Ca3Cd2Al (P4/mmm)
functional: optB88-vdW
calculated band gap: 0.00 eV

monoclinic Cd2SnTe4Tl2 (C2/m), on the lattice of Tl2SnZn2Te4
functional: HISS+SOC
calculated band gap: 0.70 eV

ZnSiN2 (R3m)
functional: MS1
calculated band gap: 0.98 eV

orthorhombic RuTa3W4 (Pmm2)
functional: HSE06 hybrid DFT
calculated band gap: 0.00 eV

tetragonal AgCuGeTe4Zn (I-4), -1.5% biaxial strain in the (001) plane
functional: DFT-LDA
calculated band gap: 0.00 eV

trigonal Ir2MgSn2 (P-3m1), +1.5% biaxial strain in the (11-20) plane
functional: HISS+SOC
calculated band gap: 0.00 eV

tetragonal AuC2K (P42/mmc), -2.4% biaxial strain in the (001) plane
functional: HISS
calculated band gap: 2.98 eV

orthorhombic Cd3STe2 (Imm2), -3% biaxial strain in the (001) plane, other dimensions held
functional: AM05
calculated band gap: 0.79 eV

orthorhombic AlGa2N4Sc (Pmm2)
functional: r2SCAN+D3(BJ)
calculated band gap: 3.00 eV

MoSnO4 (P213), -1.5% biaxial strain in the (001) plane
functional: mTASK
calculated band gap: 3.60 eV

monoclinic BiO8Sb3 (C2), +2% biaxial strain in the (001) plane
functional: HSE06 hybrid DFT
calculated band gap: 3.61 eV

BaMgPt2In (F222)
functional: HISS+SOC
calculated band gap: 0.00 eV

monoclinic AlN2Sc (C2/m)
functional: DD-RSH-CAM
calculated band gap: 2.35 eV

rhombohedral thallium(I) hexafluoroantimonate (TlSbF6) (R-3m), +3% shear strain between [1-100] and [11-20]
functional: HSE06 hybrid DFT
calculated band gap: 5.54 eV

tetragonal PbTiO3 (P4mm), +1% uniaxial strain along [100]
functional: HSE06 hybrid DFT
calculated band gap: 3.04 eV

rhombohedral GeMo3Nb3Sn (R3)
functional: mBEEF
calculated band gap: 0.00 eV

tetragonal AlRbTe2 (I4/mcm), on the lattice of KAlTe2
functional: B3PW91
calculated band gap: 2.96 eV

tetragonal Al4CN2O (I-42m), at 9 GPa
functional: HSE06 hybrid DFT
calculated band gap: 3.05 eV

BaPtSnGe2 (Fmm2)
functional: LAK
calculated band gap: 0.00 eV

trigonal MoNbSeTe3 (P3m1), +3% biaxial strain in the (0001) plane
functional: PBEsol+DMFT
calculated band gap: 0.00 eV

orthorhombic tridymite (silicon(IV) oxide) (C2221), at 1.5 GPa
functional: HSE06 hybrid DFT
calculated band gap: 7.58 eV
lab value: SiO2 (phase not stated) at ambient pressure: band gap 9.0 eV (300 K)

orthorhombic Ag2CaGeS4 (I222)
functional: evGW0@r2SCAN
calculated band gap: 1.54 eV

CaPtZnAl2 (I4mm)
functional: HSEsol+SOC
calculated band gap: 0.00 eV

rhombohedral AlSe3Y (R3m), on the lattice of BiAlSe3
functional: HSE06+D3
calculated band gap: 2.12 eV

hexagonal CdMg5O6 (P-6m2)
functional: DFT-LDA
calculated band gap: 1.88 eV

monoclinic Se4TiZr (P2/m), -1% uniaxial strain along [010]
functional: DFT-LDA
calculated band gap: 0.00 eV

CaZrGeO5 (C2/c), +1.6% biaxial strain in the (001) plane, other dimensions held
functional: optB86b-vdW
calculated band gap: 3.80 eV

trigonal CaF6InNa (P3)
functional: r2SCAN meta-GGA
calculated band gap: 5.40 eV

monoclinic AlLaZn (C2/m), on the lattice of LaNiAl
functional: vdW-DF2
calculated band gap: 0.00 eV

orthorhombic seleninyl difluoride (SeOF2) (Pca21)
functional: HSE06+D3(BJ)
calculated band gap: 5.69 eV

tetragonal FLuSe (P4/nmm)
functional: mBEEF
calculated band gap: 1.63 eV

1T-hafnium(IV) selenide
functional: CAM-B3LYP
calculated band gap: 3.72 eV
lab value: band gap 1.13 eV (1T octahedral layered)